According to r²SCAN, recoil-free γ-ray resonance absorption by iridium-193 in rubidium iridium fluoride (Rb₃IrF₆) [C2/m] has an Ir IS vs. Ir metal of -3.07 mm/s.
At the r2SCAN+rVV10 level, C₈H₁₀N₈O₄Zn₂ [C2/c] shows a mean atomic volume of 12.3 Å³ per atom. As measured, it has a volume of 12.49 Å³/atom (293 K, diffraction).
At the r2SCAN+rVV10 level, Sr11P10 [I4/mmm] shows an average Bader charge of Sr of 1.38 e and an average Bader charge of P of -1.52 e.
According to r2SCAN+rVV10, Cs2Rb3KH6 [C2/m] has a hole effective mass at 3° from the c axis of 0.79 mₑ, a hole eff. mass (b direction) of 1.0 mₑ and a hole eff. mass (3° from bc-plane normal) of 1.8 mₑ.
At the r²SCAN level, Dy8Rh5C12 [C2/m] shows an average Bader charge of Dy of 1.76 e, an average Bader charge of Rh of -0.58 e and an average Bader charge of C of -0.93 e.
According to r²SCAN, scandium ruthenium rhodium germanide (Sc₃RuRh₂Ge₃) [Amm2] has a (ρλ)_max (worst transport axis) of 101 ×10⁻¹⁶ Ω m².
According to r²SCAN, Zr3GeP [Cmcm] has a density of states at the Fermi level of 0.66 per eV per atom.
According to r2SCAN+rVV10, C14H16Cl2PtS2 [P-1] has a convex hull distance ΔE_hull of 126 meV atom⁻¹, a cohesive energy (E_coh) of 4.69 eV per atom, a crystal density of 2.22 g/cm³ and a DFT+SOC formation energy of -0.111 eV per atom.
At the r2SCAN+rVV10 level, yttrium silver telluride (Y₅AgTe₄) [I4/m] shows a spectral width of the indefinite-permittivity range of 0.00 eV and a mean imaginary part of the interband dielectric function from 800 to 2500 nm of 26.
At the HSE06 level, silver manganese gold oxide (AgMnAuO₄) [Imma] shows a size of the largest magnetic moment inside any manganese atomic sphere of 2.60 μB.
According to r²SCAN, Sc6PtP2Se3 [C2/m] has a Vzz at the P nucleus of 0.15 ×10²¹ V/m² and a P-site field-gradient asymmetry parameter of 0.19.
At the r²SCAN level, scandium chromium germanide (ScCrGe₂) [Pbam] shows a Cr–Ge nearest-neighbor distance of 2.47 Å, a Ge–Ge nearest-neighbor distance of 2.49 Å and a Sc–Ge nearest-neighbor distance of 2.76 Å.
At the r²SCAN level, the Ba-Ni-Cu-Zn compound BaNiCuZn [R3m] shows a spectral width of the indefinite-permittivity range of 0.00 eV and a mean imaginary part of the interband dielectric function from 800 to 2500 nm of 28.
At the r²SCAN level, CaLaAg2 [P4/mmm] shows a L* of 77, a redness (a*) of 3, a CIE 1976 b* coordinate of 8 and a CIELAB chroma of 8.
At the r²SCAN level, calcium zirconium iron silicide (CaZrFe₄Si₄) [P4/mmm] shows a 4d orbital population per Zr atom (occupied states) of 3.2, a normalized first moment of the occupied Zr 4d projected density of states about EF of -2.65 eV, a 3d orbital population per Fe atom (occupied states) of 6.8, a normalized first moment of the occupied Fe 3d projected density of states about EF of -2.85 eV, a 3p orbital population per Si atom (occupied states) of 3.3 and a normalized first moment of the occupied Si 3p projected density of states about EF of -3.63 eV.
At the r²SCAN level, the Zr-Pt-In compound ZrPtIn [P-62c] shows a 4d orbital population per Zr atom (occupied states) of 2.9, a normalized first moment of the occupied Zr 4d projected density of states about EF of -2.44 eV, a 5d orbital population per Pt atom (occupied states) of 8.9, a normalized first moment of the occupied Pt 5d projected density of states about EF of -3.85 eV, a 5s orbital population per In atom (occupied states) of 1.1 and a normalized first moment of the occupied In 5s projected density of states about EF of -6.43 eV.